Simulation summary

PBE+rVV10L run on TiN, slab model of the (110) surface, thickness ~8 Å, Ta replacing the outermost Ti atoms finished: density of states within about 0.2 eV of the Fermi level = 0.579 states/eV per atom
PBE+D3(BJ) run on rhombohedral Sb2SSeTe (#160), Si substitutional on Sb (3-fold site), 1/14 substitution finished: lattice constant a = 4.054 Å, lattice constant c = 28.34 Å, mean distance from the doped site to its 3 nearest neighbours = 2.200 Å, change in volume per atom = -0.301 %
DFT (PBE) run on Bi2Pd (I4/mmm), (100) surface, 8.4 Å film finished: work function = 4.21 eV
r2SCAN meta-GGA run on orthorhombic Ta2W3Mo2 (#42), Nb substitutional on W (next to 4 Mo and 4 W), with 16.7% niobium finished: density of states within about 0.4 eV of the Fermi level = 0.533 states/eV per atom
r2SCAN meta-GGA run on orthorhombic Ni2GeSi (#25), (110) surface plane, thickness t = 6.9 Å finished: work function = 4.78 eV
DFT (PBEsol) run on ε-TaN (#189), Zr substitutional on Ta (3-fold site), 1/18 substitution finished: lattice constant a = 5.193 Å, lattice constant c = 2.902 Å, mean distance from the doped site to its 3 nearest neighbours = 2.102 Å, change in volume per atom = 0.483 %
DFT (PBEsol) run on rhombohedral PbF2 (#166), Se substitutional on F, 1-in-16 doping, with -3% equibiaxial strain parallel to (111) finished: net spin moment of the cell = 1 μB, largest spin moment on one atom = 0.349 μB
DFT-LDA run on La2O3 (P-3m1), F substituting for O (6-fold site), under -1% of biaxial strain in the (0001) plane, 1 in 18 (remark: doubtful: it includes the strain energy of another functional's geometry) finished: substitution energy = 0.82 eV
DFT (PBEsol) run on IrO2 (P42/mnm), Cl substituting for O, 1 in 16 finished: lattice constant a = 4.548 Å, lattice constant c = 3.190 Å, mean distance from the doped site to its 3 nearest neighbours = 2.193 Å, change in volume per atom = 3.578 %
DFT (PBEsol) run on AuSn, (10-10) film, about 8 Å thick, with Ag for the outermost Sn finished: density of states within about 0.2 eV of the Fermi level = 0.414 states/eV per atom
DFT (PBE) run on hexagonal CsTiBr3 (#194) finished: largest spin moment on one atom = 1.126 μB
r²SCAN+D4 run on Al2PAs (R3m), (11-20) surface, 5.9 Å film finished: calculated band gap = 0.55 eV
DFT (PBE) run on cubic Ba2TiSnO6 (#225) (remark: doubtful: it includes the strain energy of another functional's geometry) finished: energy of mixing from BaTiO3 and BaSnO3 in the Pm-3m structure = -8.415 meV/atom
LAK run on delafossite AgInO2 (#166), (11-20) surface plane, thickness t = 9.9 Å (remark: doubtful: it includes the strain energy of another functional's geometry) finished: surface energy = 1.06 J/m2
HSE06 hybrid DFT run on cubic BAs finished: calculated smallest direct gap = 4.103 eV; vs observed: smallest direct gap 4.12 eV (zinc blende, 300 K, spectroscopic ellipsometry)
DFT (PBE) run on B2 NiAl (Pm-3m), (101) surface, 12.2 Å film finished: density of states within about 0.2 eV of the Fermi level = 0.446 states/eV per atom
SevenNet-0 (machine-learned potential) run on quartz (SiO2) (#154), (0001) surface plane, thickness t = 9.2 Å finished: surface energy = 2.21 J/m2; vs observed: SiO2 (quartz, P3121): mean surface energy 0.78 J/m² (powder)
DFT (PBEsol) run on MgZnO2 (P3m1), neutral Mg vacancy, 36-atom cell, from the pure elements finished: defect formation energy = 8.50 eV
DFT (PBEsol) run on tetragonal CeCu2Ge2 (#139), (100) surface plane, thickness t = 8.2 Å finished: mean distance to the nearest neighbour = 2.528 Å, distance between the film's outermost nuclei = 6.479 Å, shortest distance between two atoms = 2.370 Å
DFT (PBEsol) run on cubic MnCo3 (#221), (111) surface plane, thickness t = 3.9 Å (remark: doubtful) finished: surface energy = 2.80 J/m2
DFT (PBE) run on HfOs (R-3m), neutral Hf vacancy, under +2% of biaxial strain in the (111) plane, 32-atom cell finished: mean outward shift of the defect site's first shell of neighbours = 0.045 Å, largest shift of a host atom = 0.089 Å
MACE-MPA-0 (machine-learned potential) run on tetragonal TiAu2 (#139), (001) surface plane, thickness t = 12.7 Å finished: surface energy = 1.24 J/m2
r²SCAN+D3(BJ) run on monoclinic BiSbSeTe2 (#11), two-dimensional structure, 1L finished: electron affinity = 4.34 eV
r2SCAN meta-GGA run on spinel Na2WO4 finished: static permittivity = 5.6; vs observed: static permittivity 5.8 (ceramic, microwave frequency, cold sintered, >92% dense)
revTPSS run on A15 Ti3Ir (Pm-3n), neutral Ir vacancy, 32-atom cell finished: density of states within about 0.4 eV of the Fermi level = 1.331 states/eV per atom
DFT (PBE) run on monoclinic Ga3AlO6 (#8), Sc substitutional on Ga (site 3 of 3), 1/9 substitution (remark: doubtful: it includes the strain energy of another functional's geometry) finished: substitution energy = -3.78 eV
DFT-LDA run on triclinic Mg4SnGeSi2N8 (#1) finished: mean electron mass = 0.31 m_e
DFT (PBE) run on Cs3RbBr2I2 (R-3m), (10-10) surface, 4.5 Å film (remark: doubtful: it includes the strain energy of another functional's geometry) finished: surface energy = 0.17 J/m2
DFT (PBEsol) run on LaEuP2O8 (I-4m2) finished: density = 5.069 g/cm³, mean distance to the nearest neighbour = 1.695 Å, lattice constant a = 7.119 Å, lattice constant c = 6.215 Å, mean distance from P to its 4 nearest neighbours = 1.551 Å
revPBE run on Na2BrF (P4/mmm) finished: elastic Debye temperature = 259.9 K
DFT (PBEsol) run on CdHgZnTe3 (P3m1), (11-20) surface, 4.5 Å film finished: surface energy = 0.20 J/m2
HSE06 hybrid DFT run on orthorhombic Al3PN2 (#36), (110) surface plane, thickness t = 15.1 Å finished: electron affinity = 2.92 eV